{"formula": "Co3FeB4", "sg": "Pm, #6", "xc": "PET-OMat-S (machine-learned potential)", "cell volume per atom [Å³/atom]": 8}
{"formula": "BiSbTe3", "sg": "R3m, #160", "case": "+1.5% uniaxial strain parallel to [1-100]", "xc": "PET-OMat-S+D3(BJ) (machine-learned potential)", "total energy per atom referenced to zero strain [meV/atom]": 0.859, "σ_uniaxial (tensile > 0) [GPa]": 0.556}
{"formula": "Sb2SSeTe", "sg": "R3m, #160", "case": "+1.5% equibiaxial strain in (0001), other strain components zero", "xc": "revPBE+D3(BJ)", "harmonic mean of the directional hole effective masses [m₀]": 0.229}
{"formula": "In3NP2", "sg": "Pm, #6", "case": "-2.4% (001) biaxial strain", "xc": "DFT-r2SCAN", "cell volume per atom [Å³/atom]": 21}
{"formula": "wurtzite CdSe", "sg": "P63mc, #186", "case": "+1.5% uniaxial strain parallel to [11-20]", "lab value": "unstrained CdSe (P63mc): density = 5.66 g/cm³; unstrained CdSe (wurtzite, P63mc): a = 4.298, c = 7.015 Å (298 K)", "xc": "DFT (LDA)", "length of lattice vector a [Å]": 4.251, "unit-cell parameter c [Å]": 6.936, "theoretical density [g/cm³]": 5.791, "⟨dNN⟩ [Å]": 2.608, "smallest first-neighbour distance of selenium [Å]": 2.608, "distance from Se to its farthest first-shell neighbor [Å]": 2.615}
{"formula": "Al2O3", "sg": "R-3, #148", "case": "+1% uniaxial strain parallel to [0001]", "lab value": "unstrained Al2O3 (α, R-3c): band gap = 8.8 eV (direct)", "xc": "GW (G0W0@PBE)", "theoretical VBM–CBM gap [eV]": 8.6}
{"formula": "delafossite RhCuO2", "sg": "R-3m, #166", "case": "+3.6% equibiaxial strain in (0001), other strain components zero", "xc": "DFT-PBE", "remark": "without LO-TO splitting", "highest optical phonon frequency at Γ [1/cm]": 608}
{"formula": "Sr2HfPbO6", "sg": "Amm2", "xc": "DFT-HSE06", "theoretical VBM–CBM gap [eV]": 2.4}
{"formula": "SnTiSr2O6", "sg": "P4/mmm, #123", "xc": "DFT-PBE", "softest optical mode frequency at q = 0 (negative if unstable) [1/cm]": -229.5, "average ε∞": 5.005, "polarization-averaged long-wavelength refractive index": 2.237, "linear birefringence (e-ray index minus o-ray index)": 0.046}
{"formula": "MnCdS2", "sg": "Cm, #8", "xc": "PET-OMat-S (machine-learned potential)", "formation energy per atom [eV/atom]": -0.6}
{"formula": "WTaTe4", "sg": "P-6m2, #187", "xc": "rev-vdW-DF2", "formation energy per atom [eV/atom]": -0.2}
{"formula": "Ti3Zr2Ba2O12", "sg": "R-3, #148", "xc": "rigid-ion Morse (force field)", "Hill shear modulus [GPa]": 55.68, "Young's modulus (Voigt–Reuss–Hill average) [GPa]": 147.2, "c11 [GPa]": 238.2, "c12 [GPa]": 122.8, "c13 [GPa]": 89.44, "c33 [GPa]": 183.8}
{"formula": "Ga2Al2Sb3P", "sg": "P3m1", "case": "+1.5% biaxial strain in the (0001) plane", "xc": "PET-OMat-S (machine-learned potential)", "total energy per atom referenced to zero strain [meV/atom]": 4.571, "⟨σ∥⟩ (tension positive) [GPa]": 1.709}
{"formula": "NbTiSi4", "sg": "F222, #22", "xc": "PET-OMAD-S (machine-learned potential)", "cell volume per atom [Å³/atom]": 14}
{"formula": "WTiN2", "sg": "P4/mmm, #123", "xc": "MACE-MPA-0 (machine-learned potential)", "cell volume per atom [Å³/atom]": 10}
{"formula": "AuCuGa2O4", "sg": "P-6m2", "xc": "DFT-PBEsol", "theoretical VBM–CBM gap [eV]": 0.3}
{"formula": "ordered Cd0.75Zn0.25Se", "sg": "P3m1, #156", "xc": "PET-MAD-S 1.6 (machine-learned potential)", "cell volume per atom [Å³/atom]": 27}
{"formula": "BN", "sg": "P63/mmc, #194", "case": "initial structure: NiAs type", "lab value": "BN (F-43m): volume = 5.91 Å³/atom (diffraction)", "xc": "rev-vdW-DF2", "cell volume per atom [Å³/atom]": 5}
{"formula": "Cu3Ni3Sb2", "sg": "Pmm2, #25", "xc": "PET-OMat-S (machine-learned potential)", "softest optical mode frequency at q = 0 (negative if unstable) [1/cm]": 69.57}
{"formula": "SnGaN2", "sg": "R-3m, #166", "case": "7.5 GPa", "xc": "DFT-r2SCAN", "cell volume per atom [Å³/atom]": 11}
{"formula": "ordered CoNiSi0.5Ge0.5", "sg": "Pm, #6", "case": "+1.5% uniaxial strain parallel to [001]", "xc": "SCAN", "mean density of states in a window of roughly ±0.4 eV centred on EF [states/eV per atom]": 0.703}
{"formula": "BiSc2O4Br", "sg": "P4/mmm, #123", "xc": "rev-vdW-DF2", "cell volume per atom [Å³/atom]": 18}
{"formula": "VMoSe4", "case": "ultrathin sheet", "xc": "DFT (LDA)", "mean density of states in a window of roughly ±0.2 eV centred on EF [states/eV per atom]": 0.648}
{"formula": "cubic TiCaO3", "sg": "Pm-3m, #221", "xc": "DFT-PBEsol", "me* [m₀]": 0.52}
{"formula": "ordered MoS0.75Se1.25", "sg": "Pm, #6", "case": "+1% uniaxial strain parallel to [100]", "xc": "PBE+D3(BJ)", "distance from S to its farthest first-shell neighbor [Å]": 2.411, "⟨ε⊥⟩ [%]": -0.185}
{"formula": "RuAlLa2O6", "sg": "P4/mmm, #123", "xc": "LAK", "mean density of states in a window of roughly ±0.2 eV centred on EF [states/eV per atom]": 0.397}
{"formula": "AlGa2GdO6", "sg": "Cm, #8", "case": "lattice fixed to that of InGa2AlO6", "xc": "DFT-PBE", "largest atomic spin magnetic moment [μB]": 6.760}
{"formula": "Ti4NbN5", "sg": "C2/m", "case": "-1% uniaxial strain along [100]", "xc": "DFT-PBE", "cell volume per atom [Å³/atom]": 10}
{"formula": "BiPdCuAg", "sg": "F-43m, #216", "xc": "DFT-PBEsol", "mean density of states in a window of roughly ±0.2 eV centred on EF [states/eV per atom]": 0.271, "mean Fermi speed [10⁵ m/s]": 7.905, "c11 [GPa]": 109.2, "c12 [GPa]": 117.2, "c44 [GPa]": 22.58}
{"formula": "Zn2RbBO3F2", "sg": "R32, #155", "xc": "DFT-r2SCAN", "cell volume per atom [Å³/atom]": 16}
{"formula": "Nb3Pt2Al7", "sg": "Fmmm", "xc": "DFT-PBE", "mean density of states in a window of roughly ±0.4 eV centred on EF [states/eV per atom]": 0.706}
{"formula": "TaP", "sg": "P63/mmc, #194", "case": "5 GPa", "xc": "DFT-PBEsol", "mean density of states in a window of roughly ±0.2 eV centred on EF [states/eV per atom]": 0.325, "mean Fermi speed [10⁵ m/s]": 3.914}